monoclinic GeSi₃O₈ in No. 12, neutral O-site vacancy (site 3 of 3), 36-atom cell
functional: SCAN
calculated widest DOS gap near the Fermi level EF: 4.388 eV
calculated ε(lowest unoccupied) − ε(highest occupied): 4.388 eV

thortveitite (Sc₂Si₂O₇), neutral Si on the Sc site, 33-atom cell
functional: PBEsol
calculated widest DOS gap near the Fermi level EF: 4.301 eV
calculated ε(lowest unoccupied) − ε(highest occupied): 0.000 eV

AlSb in P3m1, neutral Al vacancy, under -0.75% of biaxial strain in the (0001) plane, 36-atom cell
functional: HSEsol
remark: doubtful: the step to a band edge, which was taken from another method's bands, may not hold here
calculated widest DOS gap near the Fermi level EF: 0.996 eV
calculated ε(lowest unoccupied) − ε(highest occupied): 0.000 eV
lab value: undoped AlSb (phase not stated): band gap = 1.65 eV (77 K, indirect)

monoclinic In₂SeS₂ in No. 9, Cl at the Se position, 25% Cl
functional: LDA
remark: doubtful: the moment doesn't fit the electron count, so bands are partly filled on this k-mesh
calculated widest DOS gap near the Fermi level EF: 1.066 eV
calculated ε(lowest unoccupied) − ε(highest occupied): 0.000 eV

6H-CdI₂ in No. 156
functional: PBE+D3(BJ)
calculated widest DOS gap near the Fermi level EF: 2.196 eV
calculated ε(lowest unoccupied) − ε(highest occupied): 2.196 eV
lab value: CdI2 (phase not stated): band gap = 3.48 eV

rock-salt LiF, neutral F self-interstitial, 32-atom cell
functional: LDA
calculated widest DOS gap near the Fermi level EF: 7.358 eV
calculated ε(lowest unoccupied) − ε(highest occupied): 1.098 eV
lab value: undoped LiF (Fm-3m): band gap = 13.6 eV (direct, at zone centre)

trigonal Ge₃Si₃N₈ in No. 143
functional: PBEsol
calculated widest DOS gap near the Fermi level EF: 3.224 eV
calculated ε(lowest unoccupied) − ε(highest occupied): 3.224 eV

hexagonal WMoS₂Se₂ in No. 187
functional: r2SCAN+rVV10
calculated widest DOS gap near the Fermi level EF: 0.928 eV
calculated ε(lowest unoccupied) − ε(highest occupied): 0.928 eV
lab value: WMoS2Se2 (alloy, P63/mmc): optical gap = 1.74 eV (nanostructure, UV-Vis absorbance)

wurtzite SiC
functional: HSE06
calculated widest DOS gap near the Fermi level EF: 3.182 eV
calculated ε(lowest unoccupied) − ε(highest occupied): 3.182 eV
lab value: band gap = 3.2 eV (2H)

cubic SrF₂ in No. 225
functional: HSE06
calculated widest DOS gap near the Fermi level EF: 8.996 eV
calculated ε(lowest unoccupied) − ε(highest occupied): 8.996 eV

tetragonal TiPtSi in No. 119, under -0.8% of biaxial strain in the (001) plane (on the ordered crystal's own axes)
functional: HSE06
calculated widest DOS gap near the Fermi level EF: 1.629 eV
calculated ε(lowest unoccupied) − ε(highest occupied): 1.629 eV

orthorhombic GeSi₂N₄ in No. 74, Al at the Ge position, 1 in 4
functional: GFN1-xTB (tight binding)
calculated widest DOS gap near the Fermi level EF: 1.374 eV
calculated ε(lowest unoccupied) − ε(highest occupied): 0.000 eV